Computed values

crystal  symmetry  case  method  remark  result  expt.
MgO₂Zn  P3m1  +1% biaxial strain in the (0001) plane  rigid-ion Morse (force field)  -  energy relative to the unstrained cell 1.000 meV/atom; mean in-plane stress, positive in tension 1.317 GPa  -
Mo2PtNi  Pmmm  on the lattice of Fe2PtNi  GGA-PBEsol  -  mean distance to the nearest neighbour 2.481 Å; mean distance from the Mo site to its 12 nearest neighbours 2.589 Å  -
Sn3Ge5  P3m1  +1.5% uniaxial strain along [11-20]  GGA-PBEsol  -  computed band gap 0.0 eV  -
RuW₃  P2/m  +1.2% shear strain between [010] and [100]  GGA-PBE  -  density of states within about 0.2 eV of the Fermi level 0.876 states/eV per atom; mean Fermi velocity 4.398 10⁵ m/s; energy relative to the unstrained cell 0.760 meV/atom; shear stress 1.335 GPa  -
Mn₂Se₄Zn  Fd-3m  +1.2% biaxial strain in the (001) plane  GGA-PBE  -  net moment 1.1 μB/atom  -
AlAs₂FeO₆  Pmm2  -  vdW-DF-C09  doubtful: it includes the strain energy of another functional's geometry  energy of formation -1.5 eV/atom  -
HgSe₆Zn₅  Pm  -  r²SCAN  -  lattice constant a 7.047 Å; lattice constant b 4.058 Å; lattice constant c 9.975 Å; density 5.828 g/cm³; mean distance to the nearest neighbour 2.465 Å; β of the conventional cell 90.12 °  -
CoCu₃  Cmmm  +3% uniaxial strain along [100], other dimensions held  GGA-PBEsol  -  net moment 0.3 μB/atom  -
As₃In₅P₂  Imm2  +1.5% biaxial strain in the (010) plane, other dimensions held  HSE  -  computed smallest direct gap 0.517 eV  As3In5P2 (alloy, F-43m): band gap 0.79 eV (film, 77 K, photoluminescence)
PbSSeSn  Pmm2  -  WC  -  computed band gap 0.0 eV  -
MnO₆Sr₂Ti  P4/mmm  +2% uniaxial strain along [100], other dimensions held  GGA-PBEsol  not the ground state  net moment 0.3 μB/atom  -
CrSi₂V  P2₁  -  PET-OMat-S (machine-learned potential)  without LO-TO splitting  top optical phonon 464 cm-1  -
ScGaN2  R-3m  -  rev-vdW-DF2  -  bulk modulus 204 GPa  -
WMoSi2C4  P3m1  P3m1 order with 40% unlike pairs  GGA-PBEsol  -  lattice constant a 3.090 Å; lattice constant c 11.15 Å; density 6.917 g/cm³; mean distance to the nearest neighbour 1.927 Å  -
Cu₂GaSe₄V  I-4  on the lattice of Cu2GaAlSe4  PBE+U  -  net moment 0.2 μB/atom  -
CdMgSSe  P3m1  +0.75% biaxial strain in the (0001) plane  GGA-PBEsol  -  energy relative to the unstrained cell 0.723 meV/atom; mean in-plane stress, positive in tension 0.635 GPa  -
CoGeIrSi  P2₁  -1% uniaxial strain along [001]  LDA  doubtful: the average over energy may be far from the value at the Fermi level itself, and can even change the other way  density of states within about 0.2 eV of the Fermi level 0.354 states/eV per atom  -
CoCuGeSi  Pmc21  +2.4% uniaxial strain along [010]  GGA-PBEsol  -  longest distance from Ge to its first shell of neighbours 2.716 Å; mean transverse strain -0.686 %  -
NbO₄Ti  Pc  -  r²SCAN  doubtful  density of states within about 0.4 eV of the Fermi level 0.385 states/eV per atom; spin polarisation near the Fermi level 88.69 %  -
Al₆As₂InSb₅  Imm2  -  HSEsol  -  computed smallest direct gap 1.385 eV  -
LuNbO₈Si₂  I-4m2  +1.2% biaxial strain in the (100) plane  GGA-PBEsol  -  volume 11 Å³/atom  -
BiKTe₂  R-3m  +1.6% biaxial strain in the (0001) plane  GGA-PBE  -  strain normal to the (0001) plane -1.368 %  -
antimony tritelluride (Sb₂Te₃)  R-3m  +4.5% uniaxial strain along [11-20]  PET-OMat-S+D3(BJ) (machine-learned potential)  -  lowest optical phonon at the zone centre (negative if imaginary) 52.21 cm⁻¹  -
Hf₃S₅Se₃Zr  Pm  +4.5% uniaxial strain along [100]  PET-OMAD-S+D3(BJ) (machine-learned potential)  -  volume 22 Å³/atom  -
AlP₆Sb₅  Pm  -  PET-OMat-S (machine-learned potential)  without LO-TO splitting  top optical phonon 364 cm-1  -
InAlSe3  Cm  -  GGA-PBEsol  -  energy of formation -0.6 eV/atom  -
C₃GeSi₂  Cm  -  PET-OMat-S (machine-learned potential)  -  energy of formation 0.6 eV/atom  -
BrNSn₂  -  two-dimensional structure, +1.6% uniaxial strain in its plane, at right angles to a shortest lattice vector, other dimensions held  GGA-PBE  doubtful  mean electron mass 0.30 m_e  -
Ba2RuO4  I4/mmm  on the lattice of Sr2RuO4  GGA-PBE  -  density of states within about 0.2 eV of the Fermi level 0.526 states/eV per atom  -
ClLi₄P  R-3m  -3% biaxial strain in the (0001) plane  vdW-DF-cx  -  energy relative to the unstrained cell 8.848 meV/atom; mean in-plane stress, positive in tension -2.697 GPa  -
h-Al₂Ti  -  +0.75% uniaxial strain along [001]  WC  -  density of states within about 0.2 eV of the Fermi level 0.445 states/eV per atom  -
HfO₆Sr₂Ti  Pmm2  -  GGA-PBEsol  -  energy of formation -3.3 eV/atom  -